First-principles data

When Mo2CF2 (#166) is calculated with r2SCAN+rVV10, the magnetic moment is 0.00 μ_B/atom.

We ran r²SCAN on CdTiGeO5 (C2/c) and found that its formation energy per atom is -2.26 eV/atom.

We ran r²SCAN on Tb2FeSi2 (C2/m) and found that its modulus of rigidity is 65 GPa and its Young's modulus E is 158 GPa.

When the nickel rhodium vanadium oxide NiRhVO5 (#15) is calculated with r2SCAN+U, the maximum local moment m_max is 1.67 Bohr magnetons, the J_s is 0.00 T and the energy by which FM order is favored over the best competing order is -9 meV per magnetic atom.

We ran r2SCAN+U on the lithium calcium vanadium oxide LiCaVO4 (#24) (gap: own, wavelength: 589, thickness: 500) and found that its calculated absorption onset relative to the band gap is 0.16 eV, its calculated Kane energy E_P of the lowest direct interband transition is 0.02 eV, its difference in optical absorption threshold between polarizations is 0.03 eV, its α(589 nm) is 0.00 per μm, its theoretical maximum solar cell efficiency for a film 500 nm thick is 0.0 % and its refractive index n (λ = 589 nm) is 2.11.

We ran PBE on HgSi2S5 (#81) and found that its formation energy per atom is -0.54 eV/atom.

When the lithium cadmium iodide Li2CdI4 (#121) is calculated with HSEsol, the calculated bandgap energy is 4.01 eV.

We ran r2SCANh on the strontium titanium tin oxide Sr2TiSnO6 (#87) and found that its magnetic moment is 0.00 μ_B/atom.

When SnSeS (P3m1) is calculated with HSE06, the calculated smallest direct gap is 2.18 eV.

When the nickel silicide Ni12Si5 (#87) is calculated with r²SCAN, the formation energy per atom is -0.48 eV/atom.

We ran r2SCAN+rVV10 on Sr2CuO2Br2 (#139) and found that its formation energy per atom is -2.23 eV/atom.

We ran r2SCAN+U on the cesium cobalt oxide Cs3Co2O5 (#1) and found that its maximum local moment m_max is 2.89 Bohr magnetons, its J_s is 0.06 T and its energy by which FM order is favored over the best competing order is -249 meV per magnetic atom.

In the lab, Cd0.25Zn0.75S (alloy, P63mc) shows a band gap of 3.2 eV (film, optical absorption). When CdZn3S4 (P-43m) is calculated with HSE06, the calculated bandgap energy is 2.94 eV.

We ran r2SCANh on the sodium lithium magnesium sulfide NaLiMgS2 (#156) and found that its calculated bandgap energy is 4.16 eV.

When MnTe (P63/mmc) is measured, the density is 6 g/cm³ (hexagonal, 298 K) and the cohesive energy is 585 kJ/mol (heats of formation). When alpha-MnTe (P63/mmc) is calculated with r2SCAN+rVV10, the ρ is 6.30 g/cm³ and the energy of cohesion is 3.54 eV/atom.

We ran r²SCAN on the tantalum nickel germanide Ta5Ni2Ge3 (#11) and found that its ρ is 13.34 g/cm³, its energy relative to the most stable decomposition products is 75 meV per atom, its energy of cohesion is 6.42 eV/atom and its electronic DOS g(E_F) is 0.54 per eV per atom.

When the rubidium barium aluminum fluoride RbBaAlF6 (#216) is calculated with DD-r2SCANH with spin-orbit coupling, the calculated bandgap energy is 13.67 eV.

We ran r²SCAN on the lanthanum magnesium iron hydride LaMgFeH5 (#44) and found that its ρ is 4.48 g/cm³, its energy relative to the most stable decomposition products is 84 meV per atom and its energy of cohesion is 3.13 eV/atom.

When Pr2SnS5 (Pbam) is calculated with r²SCAN, the formation energy per atom is -1.70 eV/atom.

We ran HSEsol on silver bismuth telluride (#166) and found that its magnetic moment is 0.00 μ_B/atom.

In experiments on Fe2B (I4/mcm), the saturation moment per atom is 1.28 μB (Al2Cu type, bulk magnetic measurements). We ran r²SCAN on tetragonal diiron boride (#140) and found that its magnetic moment is 1.55 μ_B/atom.

We ran r²SCAN on the calcium vanadium cobalt germanide Ca2VCo2Ge5 (#72) (treated as non-magnetic) and found that its formation energy per atom is -0.37 eV/atom.

When the Sc-Mn-Co-Ni compound Sc3Mn3Co10Ni2 (#8) is calculated with r²SCAN, the ρ is 7.18 g/cm³, the energy of cohesion is 4.61 eV/atom and the electronic DOS g(E_F) is 0.718 per eV per atom.

When the rubidium sodium lithium telluride Rb2NaLiTe2 (#49) is calculated with HSE06, on r2SCAN+rVV10's cells, the HSE06 band gap pressure coefficient is 173 meV per GPa and the dE_g/d(ln V) (HSE06) is -3.35 eV.

When the lanthanum chromium technetium oxide La2CrTcO8 (#2) is calculated with PBE+U, the maximum local moment m_max is 2.31 Bohr magnetons, the J_s is 0.00 T and the energy by which FM order is favored over the best competing order is -27 meV per magnetic atom.

We ran r2SCAN+U on chromium(II) oxide (#63) and found that its formation energy per atom is -1.74 eV/atom.

When K6Na2OSe (#225) is calculated with r²SCAN, the volume is 42.2 Å3/atom.

We ran r2SCAN+rVV10 on the cesium cobalt chromium sulfide Cs2CoCrS4 (#12) and found that its ρ is 3.73 g/cm³, its energy relative to the most stable decomposition products is 19 meV per atom and its energy of cohesion is 3.87 eV/atom.

We ran r²SCAN on Rb2Sn2O3 (R-3m) and found that its ρ is 4.65 g/cm³, its energy relative to the most stable decomposition products is -65 meV per atom and its energy of cohesion is 3.93 eV/atom.

When HgBrCl (#62) is calculated with HSE06, the calculated bandgap energy is 3.64 eV.

We ran r²SCAN on the Rh-Pt-Al compound Rh2PtAl2 (#123) and found that its volume is 13.7 Å3/atom.

When double perovskite Cs2NaInF6 is calculated with PBEsol, the formation energy per atom is -2.76 eV/atom.